We ran HSE12s on Ni6Ge2Si(10-10) (P-62m) (16.7 Å thick layer) and found that its calculated energy gap is 0.00 eV.
We ran r2SCAN+rVV10 on PdZn3(111) (Pm-3m) (8.8 Å thick layer) and found that its DOS within ~0.2 eV of EF is 0.435 states/eV per atom.
When a niobium-on-vanadium substitution (Nb_V) (site 1 of 2) in V5RuGa2 (P-4m2) (1/20 substitution) is calculated with rev-vdW-DF2 (remark: doubtful: it includes the strain energy of another functional's geometry), the substitutional energy is 0.37 eV.
We ran r²SCAN on Te substituting for I (site 1 of 2) in Na2GaI3 (C2/m) (1 in 15) and found that its total spin moment per cell is 1 μB and its maximum atom-resolved spin moment is 0.190 μB.
When TaOBr2I (C2/m) is calculated with rev-vdW-DF2, the E_form is -1.64 eV/atom.
We ran OFR2 on a neutral Pd vacancy in SrPdTe (P63/mmc) (24-atom cell, from the pure elements) (remark: doubtful: it includes the strain energy of another functional's geometry) and found that its defect formation enthalpy ΔHf is 0.07 eV.
When a neutral missing oxygen atom (VO) (site 4 of 12) in BaPdI4O12 (P1) (36-atom supercell, elemental reference states) is calculated with r2SCAN+D3(BJ), the defect formation enthalpy ΔHf is 1.81 eV.
When ScZn2 (P63/mmc) is calculated with r²SCAN, the unit cell dimension a is 5.218 Å, the unit-cell parameter c is 8.408 Å, the D_calc is 5.886 g/cm³, the mean NN distance is 2.708 Å and the mean interatomic distance between scandium and its 16 nearest neighbouring atoms is 3.076 Å. As measured, it has a = 5.251, c = 8.477 Å (single crystal, single-crystal diffraction).
When Fe4Pt3Ni(110) (P4/mmm) (7.5 Å thick layer) is calculated with HSE06, the calculated energy gap is 0.00 eV.
We ran LDA on Co3NiAu2Cu2N2 (Fmmm) and found that its DOS within ~0.4 eV of EF is 0.881 states/eV per atom, its spin polarization P close to the Fermi level is -46.63 % and its maximum atom-resolved spin moment is 1.056 μB.
We ran HSE06 on the (001) surface of alpha-cristobalite BeF2 (P41212) (5.0 Å film) and found that its calculated energy gap is 9.21 eV.
We ran rVV10 on a carbon-on-sulfur substitution (CS) in 2H-NbS2 (1/16 substitution) and found that its DOS within ~0.4 eV of EF is 0.553 states/eV per atom.
When a neutral S vacancy (next to 3 Mo and 1 Y) in Chevrel-phase YMo6S8 (R-3) (30-atom cell, from the pure elements) is calculated with PBEsol, the defect formation enthalpy ΔHf is 3.58 eV.
We ran r²SCAN on a neutral V vacancy in TiV2 (Fd-3m) (24-atom cell) and found that its DOS within ~0.4 eV of EF is 1.509 states/eV per atom.
We ran r2SCAN+SOC on Mo substituting for Au in B11 TiAu (P4/nmm) (1 in 16) and found that its DOS within ~0.4 eV of EF is 0.633 states/eV per atom.
When the (0001) surface of MnFe2Ni2 (R-3m) (12.0 Å film) is calculated with BEEF-vdW, the DOS within ~0.2 eV of EF is 1.003 states/eV per atom, the spin polarization P close to the Fermi level is -66.54 % and the maximum atom-resolved spin moment is 3.327 μB.
We ran HSE06 on Hf2TaNbGe2 (Immm) and found that its DOS within ~0.4 eV of EF is 0.350 states/eV per atom.
We ran r²SCAN on neutral antisite silver on the copper sublattice (AgCu) (site 3 of 3) in Ag2Cu3NiSn2 (Pm) (periodic cell with 32 atoms) and found that its DOS within ~0.4 eV of EF is 0.350 states/eV per atom.
When a neutral Mg-on-Al antisite in MgLuAlO4 (R3m) (28-atom cell) is calculated with PBEsol+D3(BJ), the calculated largest eigenvalue gap in the neighborhood of the Fermi level is 3.856 eV and the calculated gap between the highest occupied and lowest unoccupied levels is 0.000 eV.
We ran LDA on the (110) surface of TiNb2Mo (Fm-3m) (6.8 Å film) (remark: doubtful: it includes the strain energy of another functional's geometry) and found that its E_surf is 2.49 J/m².
When MnCu3Fe2Ge6 (C2/m) is calculated with PET-OMat-S (machine-learned potential), the G_VRH is 49.93 GPa, the polycrystalline Young's modulus (Hill) is 129.0 GPa, the highest Γ-point phonon frequency of the simulation cell is 334.2 cm^-1, the ΔH_mix relative to Mn2FeGe3 (Cmmm) and Cu2FeGe3 (Cmmm) is 5.825 meV per atom, the isotropic Poisson ratio (VRH) is 0.292 and the polycrystalline longitudinal sound velocity is 4.830 km/s.
When Co8SiGe3 (Pm) is calculated with HSE06 (remark: doubtful: it includes the strain energy of another functional's geometry), the E_form is -0.05 eV/atom.
We ran PBEsol on a silver-on-zinc substitution (AgZn) in CaZnO2 (P3121) (1/9 substitution) and found that its substitutional energy is 3.42 eV.
We ran SOGGA on CsRbMn2Br6 (P-6m2) (remark: not the ground state) and found that its E_form is -1.29 eV/atom.